With PET-OMat-S (machine-learned potential), we obtain for SrBa3Ge2O8 (Amm2) a cell volume per atom of 15.1 A^3/atom.
With rVV10, we obtain for C8H8N2O2 (C2/c) (at 3 GPa) a cell volume per atom of 8.0 A^3/atom. Experiment gives C8H8N2O2 (C2/c) at ambient pressure a volume of 9.38 Å³/atom (133 K, diffraction).
Calculations on PbMn3Ge2 (P6/mmm) with LDA yield a cell volume per atom of 15.2 A^3/atom.
Calculations on Hf2SnPb3O9 (P4/mmm) (at 1.5 GPa) with PBEsol yield a cell volume per atom of 13.7 A^3/atom.
With r2SCAN, we obtain for Lu2SbBi (R-3m) a cell volume per atom of 28.9 A^3/atom.
Calculations on NiCo2Nb3Si3 (P3m1) with SevenNet-l3i5 (machine-learned potential) yield a cell volume per atom of 15.3 A^3/atom.
With PBEsol, we obtain for PtRu2NiGe4 (Pm) a cell volume per atom of 14.7 A^3/atom.
With PBEsol, we obtain for Ta2Se3 (P21/m) (+0.5% uniaxial strain along [100]) a cell volume per atom of 19.4 A^3/atom.